When K2CuNbS4 (space group No. 70) is calculated with LAK, the cell parameter a is 5.606 angstrom, the lattice parameter b is 13.217 angstrom and the lattice parameter c is 23.051 angstrom. Experiment gives K2CuNbS4 (Fddd) a = 5.585, b = 13.132, c = 23.126 Å (diffraction, on the paper's own axes). When Gd-211 (BaGd2CuO5) is calculated with revPBE+D3, the cell parameter a is 12.271 angstrom, the lattice parameter b is 5.720 angstrom and the lattice parameter c is 7.224 angstrom. Experimentally, it has a = 12.321, b = 5.724, c = 7.226 Å (diffraction, on the paper's own axes). When D022 TiAl3 (space group No. 139) is calculated with PBE, the cell parameter a is 3.846 angstrom and the lattice parameter c is 8.620 angstrom. Experiment gives it a = 3.848 Å (tetragonal). We ran vdW-DF-cx on YAu3 (space group No. 59) and found that its cell parameter a is 4.974 angstrom, its lattice parameter b is 6.089 angstrom and its lattice parameter c is 5.092 angstrom. When Cs2SnI6 (space group Fm-3m) is calculated with PBEsol, the cell parameter a is 11.552 angstrom. Measurements on it find a = 11.653 Å (powder, diffraction). We ran PBEsol on K2SiO3 (space group P21/c) and found that its cell parameter a is 6.244 angstrom, its lattice parameter b is 12.792 angstrom, its lattice parameter c is 15.686 angstrom and its lattice angle β is 107.13 degrees. We ran PBE0 on Rb2Cu2TiS4 (space group No. 132) and found that its cell parameter a is 5.646 angstrom and its lattice parameter c is 13.312 angstrom. In experiments on Rb2Cu2TiS4 (P42/mcm), a = 5.605, c = 13.154 Å (153 K, X-ray diffraction). We ran r2SCAN+rVV10 on hcp Ho and found that its cell parameter a is 3.554 angstrom and its lattice parameter c is 5.679 angstrom. In the lab, it shows a = 3.577, c = 5.619 Å (hexagonal). When Ni3P (space group I-4) is calculated with r²SCAN, the cell parameter a is 8.882 angstrom and the lattice parameter c is 4.340 angstrom. As measured, it has a = 8.95, c = 4.385 Å (diffraction). We ran LDA on SrMgF4 (space group No. 4) and found that its cell parameter a is 7.316 angstrom, its lattice parameter b is 16.601 angstrom, its lattice parameter c is 7.649 angstrom and its lattice angle β is 104.98 degrees. When hydroxyl topaz (Al2SiO4(OH)2) (space group No. 62) is calculated with r2SCAN+D3, the cell parameter a is 8.936 angstrom, the lattice parameter b is 8.495 angstrom and the lattice parameter c is 4.653 angstrom. When karrooite (MgTi2O5) (space group No. 63) is calculated with r2SCAN+rVV10, the cell parameter a is 3.724 angstrom, the lattice parameter b is 9.704 angstrom and the lattice parameter c is 9.985 angstrom. When MgTi2O5 (Cmcm) is measured, a = 3.745, b = 9.749, c = 9.991 Å (powder XRD, on the paper's own axes). When CuF (space group F-43m) is calculated with vdW-DF3-opt2, the cell parameter a is 4.819 angstrom. We ran r²SCAN on rock-salt NbC and found that its cell parameter a is 4.482 angstrom. Measurements on NbC (Fm-3m) find a = 4.461 Å (γ, fcc (rock-salt)). When NaSb (space group No. 14) is calculated with HSEsol, the cell parameter a is 6.733 angstrom, the lattice parameter b is 6.288 angstrom, the lattice parameter c is 12.368 angstrom and the lattice angle β is 117.52 degrees. As measured, it has a = 6.8, b = 6.34, c = 12.48 Å (experimental cell quoted from Crystal Structures 1, on the paper's own axes). When Eu3Fe5O12 (space group No. 230) is calculated with HSE06, the cell parameter a is 12.483 angstrom. Experiment gives it a = 12.488 Å (cubic, powder, 303 K, X-ray diffraction).